{"formula": "alpha-scandium", "xc": "DFT (PBEsol)", "elastic constant C13 [GPa]": 29.87, "elastic constant C33 [GPa]": 106.0, "elastic constant C44 [GPa]": 32.06, "Poisson's ratio (Hill average)": 0.251, "longitudinal speed of sound in a polycrystal [km/s]": 5.713, "transverse speed of sound in a polycrystal [km/s]": 3.293, "measured": "C13 29.4 GPa (hcp, single crystal, 298 K), C33 106.9 GPa (hcp, single crystal, 298 K), C44 27.7 GPa (α, hcp, 300 K), Poisson's ratio 0.27 (polycrystal, 298 K), longitudinal speed of sound 5.57 km/s, transverse speed of sound 3.07 km/s"}
{"formula": "cassiterite (tin(IV) oxide)", "xc": "DFT (PBEsol)", "elastic constant C13 [GPa]": 142.8, "elastic constant C33 [GPa]": 402.8, "elastic constant C44 [GPa]": 89.11, "Poisson's ratio (Hill average)": 0.300, "measured": "C13 155.5 GPa (cassiterite (rutile structure), 298 K), C33 449.6 GPa (cassiterite (rutile structure), 298 K), C44 103.7 GPa (single crystal), Poisson's ratio 0.294 (rutile, 298 K, Hill average from single-crystal constants, ultrasonic pulse)"}
{"formula": "PdTi", "sg": "P4/mmm", "xc": "DFT (PBEsol)", "elastic constant C13 [GPa]": 139.8, "elastic constant C33 [GPa]": 277.0, "elastic constant C44 [GPa]": 91.77, "Poisson's ratio (Hill average)": 0.333, "longitudinal speed of sound in a polycrystal [km/s]": 5.553, "transverse speed of sound in a polycrystal [km/s]": 2.781}
{"formula": "vanadium monoarsenide", "sg": "P6₃/mmc", "xc": "DFT (PBEsol)", "elastic constant C13 [GPa]": 152.4, "elastic constant C33 [GPa]": 303.3, "elastic constant C44 [GPa]": 194.8, "Poisson's ratio (Hill average)": 0.262, "longitudinal speed of sound in a polycrystal [km/s]": 6.255, "transverse speed of sound in a polycrystal [km/s]": 3.554}
{"formula": "B₂AsSb", "sg": "R3m", "case": "-3% uniaxial strain parallel to [0001]", "xc": "DFT (PBEsol)", "elastic constant C13 [GPa]": 54.12, "elastic constant C33 [GPa]": 314.0, "elastic constant C44 [GPa]": 99.05, "energy relative to the unstrained cell [meV/atom]": 12.90, "uniaxial stress, positive in tension [GPa]": -8.778, "Poisson's ratio (Hill average)": 0.185}
{"formula": "Sc₂GaN₃", "sg": "I4/mmm", "xc": "DFT (PBEsol)", "elastic constant C13 [GPa]": 137.1, "elastic constant C33 [GPa]": 369.3, "elastic constant C44 [GPa]": 155.7, "Poisson's ratio (Hill average)": 0.219, "longitudinal speed of sound in a polycrystal [km/s]": 8.800, "transverse speed of sound in a polycrystal [km/s]": 5.276}
{"formula": "WMoC", "sg": "P3m1", "xc": "DFT (r2SCAN)", "elastic constant C13 [GPa]": 227.6, "elastic constant C33 [GPa]": 530.8, "elastic constant C44 [GPa]": 156.7, "Drude plasma energy (mean over directions) [eV]": 6.780, "Drude plasma energy (in the basal plane) [eV]": 6.221, "Drude plasma energy (along c) [eV]": 7.777}
{"formula": "elemental ruthenium", "case": "at p = 3 GPa", "xc": "DFT (PBEsol)", "elastic constant C13 [GPa]": 202.5, "elastic constant C33 [GPa]": 727.1, "elastic constant C44 [GPa]": 211.7, "Poisson's ratio (Hill average)": 0.248, "longitudinal speed of sound in a polycrystal [km/s]": 7.192, "transverse speed of sound in a polycrystal [km/s]": 4.165, "measured": "Ru (P63/mmc) at ambient pressure: C33 640.5 GPa, longitudinal speed of sound 6530 m/s; Ru (hcp, P63/mmc) at ambient pressure: C44 181 GPa (300 K), Poisson's ratio 0.25 (298 K, annealed), transverse speed of sound 3740 m/s; Ru (hexagonal, P63/mmc) at ambient pressure: C13 167.4 GPa (single crystal, 293 K, ultrasonic)"}
{"formula": "TiTaRuAl", "sg": "P4mm", "xc": "DFT (PBEsol)", "elastic constant C13 [GPa]": 132.7, "elastic constant C33 [GPa]": 158.6, "elastic constant C44 [GPa]": 77.20, "Drude plasma energy (mean over directions) [eV]": 4.143, "Drude plasma energy (in the basal plane) [eV]": 4.718, "Drude plasma energy (along c) [eV]": 2.640}
{"formula": "TaNbMo2", "sg": "P4/mmm", "xc": "DFT (PBEsol)", "elastic constant C13 [GPa]": 151.8, "elastic constant C33 [GPa]": 415.2, "elastic constant C44 [GPa]": 68.60, "Drude plasma energy (mean over directions) [eV]": 8.110, "Drude plasma energy (in the basal plane) [eV]": 8.119, "Drude plasma energy (along c) [eV]": 8.092}
{"formula": "ZrVC₂", "sg": "R3m", "xc": "DFT (PBEsol)", "elastic constant C13 [GPa]": 130.4, "elastic constant C33 [GPa]": 281.2, "elastic constant C44 [GPa]": 34.84, "Poisson's ratio (Hill average)": 0.377, "longitudinal speed of sound in a polycrystal [km/s]": 6.874, "transverse speed of sound in a polycrystal [km/s]": 3.052}
{"formula": "ZrMoN₂", "sg": "P6̄m2", "xc": "DFT (PBEsol)", "elastic constant C13 [GPa]": 232.5, "elastic constant C33 [GPa]": 432.6, "elastic constant C44 [GPa]": 148.3, "Drude plasma energy (mean over directions) [eV]": 3.392, "Drude plasma energy (in the basal plane) [eV]": 3.536, "Drude plasma energy (along c) [eV]": 3.083}
{"formula": "HfMoSi", "sg": "P3m1", "xc": "DFT (r2SCAN)", "elastic constant C13 [GPa]": 128.9, "elastic constant C33 [GPa]": 247.7, "elastic constant C44 [GPa]": 77.53, "Drude plasma energy (mean over directions) [eV]": 3.941, "Drude plasma energy (in the basal plane) [eV]": 4.289, "Drude plasma energy (along c) [eV]": 3.130}
{"formula": "NbRu₂Al", "sg": "P4/mmm", "xc": "DFT (PBEsol)", "elastic constant C13 [GPa]": 155.0, "elastic constant C33 [GPa]": 428.2, "elastic constant C44 [GPa]": 108.3, "Poisson's ratio (Hill average)": 0.287, "longitudinal speed of sound in a polycrystal [km/s]": 6.551, "transverse speed of sound in a polycrystal [km/s]": 3.579}
{"formula": "NiCuAl", "sg": "P3m1", "xc": "DFT (PBEsol)", "elastic constant C13 [GPa]": 97.02, "elastic constant C33 [GPa]": 306.6, "elastic constant C44 [GPa]": 59.02, "Drude plasma energy (mean over directions) [eV]": 5.949, "Drude plasma energy (in the basal plane) [eV]": 5.447, "Drude plasma energy (along c) [eV]": 6.844}
{"formula": "BeZnSeTe", "sg": "P3m1", "xc": "DFT (PBEsol)", "elastic constant C13 [GPa]": 30.83, "elastic constant C33 [GPa]": 137.3, "elastic constant C44 [GPa]": 27.51, "Poisson's ratio (Hill average)": 0.271, "longitudinal speed of sound in a polycrystal [km/s]": 4.528, "transverse speed of sound in a polycrystal [km/s]": 2.539}
{"formula": "Hf₂CP", "sg": "P3̄m1", "xc": "DFT (PBE)", "elastic constant C13 [GPa]": 105.0, "elastic constant C33 [GPa]": 333.4, "elastic constant C44 [GPa]": 65.51, "Poisson's ratio (Hill average)": 0.296, "longitudinal speed of sound in a polycrystal [km/s]": 5.171, "transverse speed of sound in a polycrystal [km/s]": 2.781}
{"formula": "BeZnS₂", "sg": "P4̄m2", "case": "-2.4% uniaxial strain parallel to [001]", "xc": "DFT (PBEsol)", "elastic constant C13 [GPa]": 72.87, "elastic constant C33 [GPa]": 129.0, "elastic constant C44 [GPa]": 61.87, "energy relative to the unstrained cell [meV/atom]": 2.705, "uniaxial stress, positive in tension [GPa]": -1.974, "Poisson's ratio (Hill average)": 0.282}
{"formula": "TiMo₂", "sg": "I4/mmm", "xc": "DFT (PBE)", "elastic constant C13 [GPa]": 118.8, "elastic constant C33 [GPa]": 316.3, "elastic constant C44 [GPa]": 67.40, "Poisson's ratio (Hill average)": 0.306, "longitudinal speed of sound in a polycrystal [km/s]": 6.083, "transverse speed of sound in a polycrystal [km/s]": 3.217}
{"formula": "RbLuS₂", "sg": "R3̄m", "xc": "DFT (PBEsol)", "elastic constant C13 [GPa]": 27.19, "elastic constant C33 [GPa]": 91.45, "elastic constant C44 [GPa]": 30.41, "Poisson's ratio (Hill average)": 0.238, "longitudinal speed of sound in a polycrystal [km/s]": 4.112, "transverse speed of sound in a polycrystal [km/s]": 2.412}
{"formula": "TiSi₃C₄", "sg": "P4̄m2", "case": "(001) plane strained biaxially by -2%", "xc": "DFT (PBEsol)", "elastic constant C13 [GPa]": 148.7, "elastic constant C33 [GPa]": 392.8, "elastic constant C44 [GPa]": 45.12, "energy relative to the unstrained cell [meV/atom]": 10.64, "mean in-plane stress, positive in tension [GPa]": -7.763, "Poisson's ratio (Hill average)": 0.343}
{"formula": "TaSiC₂", "sg": "P3m1", "xc": "DFT (r2SCAN)", "elastic constant C13 [GPa]": 114.9, "elastic constant C33 [GPa]": 401.4, "elastic constant C44 [GPa]": 80.41, "Drude plasma energy (mean over directions) [eV]": 3.730, "Drude plasma energy (in the basal plane) [eV]": 3.796, "Drude plasma energy (along c) [eV]": 3.596}
{"formula": "RuIrCuAl", "sg": "P4mm", "xc": "DFT (PBEsol)", "elastic constant C13 [GPa]": 211.7, "elastic constant C33 [GPa]": 242.4, "elastic constant C44 [GPa]": 183.1, "Drude plasma energy (mean over directions) [eV]": 4.333, "Drude plasma energy (in the basal plane) [eV]": 4.806, "Drude plasma energy (along c) [eV]": 3.182}
{"formula": "TiWRuAg", "sg": "P4mm", "xc": "DFT (PBEsol)", "elastic constant C13 [GPa]": 168.2, "elastic constant C33 [GPa]": 171.4, "elastic constant C44 [GPa]": 114.9, "Drude plasma energy (mean over directions) [eV]": 3.543, "Drude plasma energy (in the basal plane) [eV]": 4.070, "Drude plasma energy (along c) [eV]": 2.129}
{"formula": "2H-SnS2", "sg": "P-3m1", "case": "-1% biaxial strain in the (0001) plane", "xc": "PBE+D3(BJ)", "elastic constant C13 [GPa]": 13.94, "elastic constant C33 [GPa]": 31.53, "elastic constant C44 [GPa]": 10.42, "Poisson's ratio (Hill average)": 0.243, "measured": "unstrained SnS2 (2H (also labelled 1T), trigonal berndtite, P-3m1): C33 39 GPa (single crystal, 295 K, rho*v_L^2 from time-domain Brillouin scattering velocity)"}
{"formula": "HfMoN2", "sg": "P-6m2", "xc": "DFT (r2SCAN)", "elastic constant C13 [GPa]": 220.2, "elastic constant C33 [GPa]": 458.1, "elastic constant C44 [GPa]": 136.2, "Drude plasma energy (mean over directions) [eV]": 3.594, "Drude plasma energy (in the basal plane) [eV]": 3.815, "Drude plasma energy (along c) [eV]": 3.105}
{"formula": "BePd₂", "sg": "I4/mmm", "xc": "DFT (PBEsol)", "elastic constant C13 [GPa]": 141.9, "elastic constant C33 [GPa]": 290.7, "elastic constant C44 [GPa]": 77.87, "Poisson's ratio (Hill average)": 0.326, "longitudinal speed of sound in a polycrystal [km/s]": 5.408, "transverse speed of sound in a polycrystal [km/s]": 2.747}
{"formula": "Mo₂SiP", "sg": "P6̄m2", "xc": "DFT (PBEsol)", "elastic constant C13 [GPa]": 179.5, "elastic constant C33 [GPa]": 443.8, "elastic constant C44 [GPa]": 191.5, "Drude plasma energy (mean over directions) [eV]": 4.298, "Drude plasma energy (in the basal plane) [eV]": 4.361, "Drude plasma energy (along c) [eV]": 4.169}
{"formula": "α-Ti", "sg": "P63/mmc", "xc": "DFT (PBEsol)", "elastic constant C13 [GPa]": 82.09, "elastic constant C33 [GPa]": 199.6, "elastic constant C44 [GPa]": 41.80, "Poisson's ratio (Hill average)": 0.332, "longitudinal speed of sound in a polycrystal [km/s]": 6.123, "transverse speed of sound in a polycrystal [km/s]": 3.072, "measured": "C13 68 GPa (hcp, 4 K), C33 181 GPa (hcp), C44 46.7 GPa (single crystal, 300 K), Poisson's ratio 0.34 (>99% pure), longitudinal speed of sound 6.33 km/s (polycrystal, 293 K), transverse speed of sound 3.12 km/s"}
{"formula": "Hf₂Au", "sg": "I4/mmm", "xc": "DFT (PBEsol)", "elastic constant C13 [GPa]": 125.0, "elastic constant C33 [GPa]": 190.2, "elastic constant C44 [GPa]": 83.35, "Poisson's ratio (Hill average)": 0.317, "longitudinal speed of sound in a polycrystal [km/s]": 3.848, "transverse speed of sound in a polycrystal [km/s]": 1.992}
{"formula": "MgZn₂SSe₂", "sg": "I4̄m2", "xc": "DFT (PBEsol)", "elastic constant C13 [GPa]": 52.45, "elastic constant C33 [GPa]": 85.65, "elastic constant C44 [GPa]": 28.70, "Poisson's ratio (Hill average)": 0.336, "longitudinal speed of sound in a polycrystal [km/s]": 4.684, "transverse speed of sound in a polycrystal [km/s]": 2.329}
{"formula": "WVC₂", "sg": "P4̄m2", "xc": "DFT (PBEsol)", "elastic constant C13 [GPa]": 195.9, "elastic constant C33 [GPa]": 328.4, "elastic constant C44 [GPa]": 51.11, "Drude plasma energy (mean over directions) [eV]": 4.876, "Drude plasma energy (in the basal plane) [eV]": 4.897, "Drude plasma energy (along c) [eV]": 4.832}